Calculations on C15 ZrMn2 (Fd-3m) with PBE yield an atomic volume of 14.4 Å³ per atom.
Calculations on ZnSeO3·H2O (Ama2) with r2SCAN+D4 yield an atomic volume of 11.0 Å³ per atom.
Calculations on Mn<sub>3</sub>AsN (P-4m2) with r2SCAN yield an atomic volume of 13.8 Å³ per atom.
Calculations on LaYSc2O6 (Pmc21) with r2SCAN yield an atomic volume of 12.8 Å³ per atom.
Calculations on PdSrTe (P6<sub>3</sub>/mmc) with PBE yield an atomic volume of 27.1 Å³ per atom.
Calculations on CdY<sub>2</sub>S<sub>4</sub> thiospinel with r2SCAN+D4 yield an atomic volume of 25.2 Å³ per atom.
Calculations on perovskite potassium magnesium hydride with r2SCAN yield an atomic volume of 12.7 Å³ per atom. As measured, KMgH3 (Pm-3m) has a volume of 13.04 Å³/atom (diffraction).
Calculations on LuOHCl<sub>2</sub> (P2<sub>1</sub>/m) with r2SCAN+D4 yield an atomic volume of 16.8 Å³ per atom.
With r2SCAN, we obtain for CdHgPbO<sub>4</sub> (Pmc2<sub>1</sub>) an atomic volume of 13.8 Å³ per atom.
With r2SCAN+U+rVV10, we obtain for KNaMn2O4 (Pmn21) an atomic volume of 11.8 Å³ per atom.
Calculations on Zr<sub>3</sub>AlS<sub>6</sub> (P321) with r2SCAN+rVV10 yield an atomic volume of 20.9 Å³ per atom.
With r2SCAN, we obtain for perovskite VMnO<sub>3</sub> an atomic volume of 9.8 Å³ per atom.
Calculations on BaRa<sub>2</sub>TeO<sub>6</sub> (Pc) with r2SCAN yield an atomic volume of 17.9 Å³ per atom.
Calculations on Al<sub>2</sub>Ca<sub>3</sub>Si<sub>2</sub>B<sub>12</sub> (I4/mmm) with r2SCAN yield an atomic volume of 12.2 Å³ per atom.
With r2SCAN, we obtain for NbSrKO<sub>4</sub> (P-1) an atomic volume of 17.5 Å³ per atom.
Calculations on RhSbO4 (I41md) with r2SCAN yield an atomic volume of 11.2 Å³ per atom.